Calculated properties

| compound | space group | functional | calculated electronic band gap [eV] | observed |
|---|---|---|---|---|
| Ag2InGaTe4 | I-4 | HSE06 | 1.13 | AgGa0.5In0.5Te2 (alloy, I-42d): band gap 1.14 eV (film, optical absorption) |